{"formula": "Ba1 Ca1 Ni1", "sg": "#11", "case": "-2% uniaxial strain along [100]", "xc": "r²SCAN+rVV10", "average volume per atom [Å^3/atom]": 34}
{"formula": "Ge2 N4 Si1", "sg": "#227", "case": "+3% biaxial strain in the (111) plane", "xc": "HSE", "calculated energy gap [eV]": 2.5}
{"formula": "Zr7In", "sg": "Fm-3m", "xc": "r²SCAN", "formation enthalpy [eV atom⁻¹]": -0.1}
{"formula": "Br2 Cl1 K1", "sg": "#166", "xc": "r²SCANh", "ΔH_mix relative to KBr3 (R-3m) and KCl3 (R-3m) [meV per atom]": 70.23}
{"formula": "ordered Mg0.5Cd0.5Se", "sg": "#115", "xc": "GGA-PBEsol", "ω_max(Γ) of the simulation cell [cm^-1]": 285.8, "ΔH_mix relative to MgSe (F-43m) and CdSe (F-43m) [meV per atom]": 1.844}
{"formula": "Ba1 O3 Pb2", "sg": "#74", "xc": "r²SCAN", "average volume per atom [Å^3/atom]": 23}
{"formula": "Ba1 Sn3 Zn2", "sg": "#191", "xc": "SevenNet-0 (machine-learned potential)", "average volume per atom [Å^3/atom]": 28}
{"formula": "C2 Hg1 N2 Te2", "sg": "#14", "xc": "MN12-SX", "calculated energy gap [eV]": 2.5}
{"formula": "Zr5Co", "sg": "P4/mmm", "case": "+4.5% shear strain between [100] and [001]", "xc": "HSE", "remark": "without LO-TO splitting", "top zone-centre optical mode [cm^-1]": 212}
{"formula": "Ag1 Ga1 Sr2", "sg": "#123", "xc": "MACE-MPA-0 (machine-learned potential)", "average volume per atom [Å^3/atom]": 30}
{"formula": "ordered Cd1.5Hg0.5BeTe3", "sg": "#156", "xc": "GGA-PBEsol", "elastic Debye temperature θ_D [K]": 181.0}
{"formula": "cubic AlN", "sg": "#216", "xc": "HSE", "calculated E_g^dir [eV]": 5.569, "measured": "AlN (F-43m): smallest direct gap 5.93 eV (film, spectroscopic ellipsometry)"}
{"formula": "Au4 Sn1", "sg": "#121", "xc": "r²SCAN", "length of lattice vector a [Å]": 6.409, "c [Å]": 5.291, "mass per unit volume [g/cm3]": 13.85, "average nearest-neighbor distance ⟨d_NN⟩ [Å]": 2.735, "average distance from Sn to its 8 nearest neighbors [Å]": 2.751}
{"formula": "NiCo2SiGe", "sg": "P-6m2", "case": "at 3 GPa", "xc": "r²SCAN", "c-axis resistivity–mean free path product [10⁻¹⁶ Ω m²]": 14.99}
{"formula": "Ag1 C1 N1", "sg": "#183", "xc": "rVV10", "remark": "doubtful: it relaxed to a cell whose proportions differ from the given one's by over 8%", "electron effective mass m* [m₀]": 0.36}
{"formula": "Au1 In1 Mg2", "sg": "#225", "xc": "HSEsol+SOC", "calculated energy gap [eV]": 0.0}
{"formula": "wurtzite MgSe", "sg": "#186", "case": "+2.4% biaxial strain in the (10-10) plane", "xc": "GW (G₀W₀@r²SCAN)", "calculated E_g^dir [eV]": 4.291, "measured": "unstrained MgSe (zincblende, F-43m): band gap 4.0 eV"}
{"formula": "Bi1 Cd2 Cl1 I2 Mg1", "sg": "#6", "xc": "MACE-MPA-0 (machine-learned potential)", "remark": "without LO-TO splitting", "top zone-centre optical mode [cm^-1]": 238}
{"formula": "LuScCu2O2S2", "sg": "P4mm", "xc": "B1WC", "calculated energy gap [eV]": 2.5}
{"formula": "half-Heusler HfRhAs", "sg": "#216", "xc": "HSE", "calculated energy gap [eV]": 1.0}
{"formula": "Cu2 In1 Mg3", "sg": "#123", "case": "-0.75% biaxial strain in the (001) plane", "xc": "r²SCAN", "remark": "doubtful: the k-mesh, or the interpolation on it, may be too coarse", "length of lattice vector a [Å]": 3.075, "c [Å]": 11.12, "maximum first-shell bond length around indium [Å]": 3.216, "perpendicular strain ε_⊥ along the (001) normal [%]": 0.529}
{"formula": "ordered Sn0.5Ge0.5S2", "sg": "#112", "xc": "GGA-PBEsol", "formation enthalpy [eV atom⁻¹]": -0.3}
{"formula": "LiAgSc2Te4", "sg": "I-4", "xc": "PET-OMAD-S (machine-learned potential)", "lowest q = 0 optical phonon frequency ν_opt (minus sign if imaginary) [cm^-1]": 34.52}
{"formula": "MgBi2O6", "sg": "P42/mnm", "case": "+2% uniaxial strain along [001]", "xc": "PET-OMat-S+D3(BJ) (machine-learned potential)", "remark": "without LO-TO splitting", "top zone-centre optical mode [cm^-1]": 636}
{"formula": "ordered In0.4Al0.4Ga0.2Sb0.8As0.2", "sg": "#44", "xc": "r²SCAN", "mass per unit volume [g/cm3]": 5.033, "average nearest-neighbor distance ⟨d_NN⟩ [Å]": 2.641, "length of lattice vector a [Å]": 4.400, "cell parameter along the b axis [Å]": 22.03, "c [Å]": 6.232, "average nearest-neighbor distance at the 4-coordinate Sb site [Å]": 2.723}
{"formula": "Sc2Se2Te", "sg": "Immm", "case": "at 4 GPa", "xc": "r²SCAN", "calculated energy gap [eV]": 0.6}
{"formula": "ordered Ga0.5Al0.5N", "sg": "#26", "case": "-1% biaxial strain in the (001) plane", "xc": "DFT-LDA", "calculated energy gap [eV]": 3.1}
{"formula": "ordered SnZnSe1.5Te0.5", "sg": "#5", "xc": "r²SCAN", "remark": "doubtful: it relaxed to a cell whose proportions differ from the given one's by over 8%", "hole effective mass (harmonic mean over directions) [m₀]": 0.443, "shear modulus (VRH average) [GPa]": 13.95, "Young's modulus (Voigt–Reuss–Hill average) [GPa]": 35.96, "Poisson's ratio (Hill)": 0.289, "aggregate compressional wave velocity V_P [km s⁻¹]": 2.932}
{"formula": "ordered Sc0.5In0.5N", "sg": "#141", "case": "+1.5% biaxial strain in the (001) plane, other dimensions held", "xc": "HSE", "calculated energy gap [eV]": 2.4}
{"formula": "Al4 Ni1 Rh1 Ru2", "sg": "#25", "xc": "r²SCAN", "maximum first-shell bond length around rhodium [Å]": 3.009}
{"formula": "Ir1 Mg1 Zn1", "sg": "#74", "xc": "GGA-PBEsol", "remark": "without LO-TO splitting", "top zone-centre optical mode [cm^-1]": 330}
{"formula": "CdSnO3", "sg": "R3c", "xc": "HSE", "calculated energy gap [eV]": 2.5, "measured": "CdSnO3 (perovskite): band gap 3.0 eV"}